First-principles data

Crystal & Symmetry & System & Theory & Volume [Å3/atom] & expt. \\
\hline
hexagonal dilithium peroxide & - & - & DFT-r2SCAN & 7.9 & volume 8.47 Å³/atom (diffraction) \\
L12 TiRh$_3$ & - & under uniaxial strain of -3% in the [001] direction & PET-OMAD-S (machine-learned potential) & 13.6 & unstrained TiRh3 (Pm-3m): volume 13.96 Å³/atom (diffraction) \\
Ag5Au & Pmmm & - & r2SCAN+rVV10 & 17.0 & - \\
Mg2 S2 Se1 Te2 Zn3 & Cm, monoclinic & - & DFT-PBEsol & 24.6 & - \\
Al4 As1 Sb3 & P2$_1$, monoclinic & - & PET-OMAD-S+D3(BJ) (machine-learned potential) & 24.0 & - \\
Al3 Fe1 Ta1 Zr1 & R3m, rhombohedral & - & DFT-r2SCAN & 15.9 & - \\
Al2 Ga1 N3 & P$\bar{3}$m1, trigonal & external pressure of 8 GPa & DFT (LDA) & 8.2 & - \\
As1 I1 Mg2 & R3m, rhombohedral & - & DFT-PBEsol & 25.9 & - \\
In4NP3 & Pmm2 & - & DFT-r2SCAN & 22.8 & - \\
SnGe & P-6m2 & - & DFT-PBEsol & 28.6 & - \\
Al1 In3 O6 & R3, rhombohedral & - & MACE-MPA-0 (machine-learned potential) & 11.9 & - \\
Hf2 N6 Ti3 Zr1 & C2/m, monoclinic & - & HSEsol+SOC & 10.3 & - \\
Cd1 Hg2 Te4 Zn1 & P$\bar{4}$2m, tetragonal & - & DFT-PBEsol & 32.7 & - \\
tetraarsenic pentasulfide & P2$_1$/m, monoclinic & external pressure of 1 GPa & r2SCAN+D3(BJ) & 23.8 & As4S5 (P21/m) at ambient pressure: volume 25.17 Å³/atom (diffraction) \\
Pb2 S1 Se1 Sn2 Te2 & P2/m, monoclinic & - & PET-OMat-S (machine-learned potential) & 30.8 & - \\
β-divanadium nitride & P$\bar{3}$1m, trigonal & - & DFT-HSE06 & 10.1 & - \\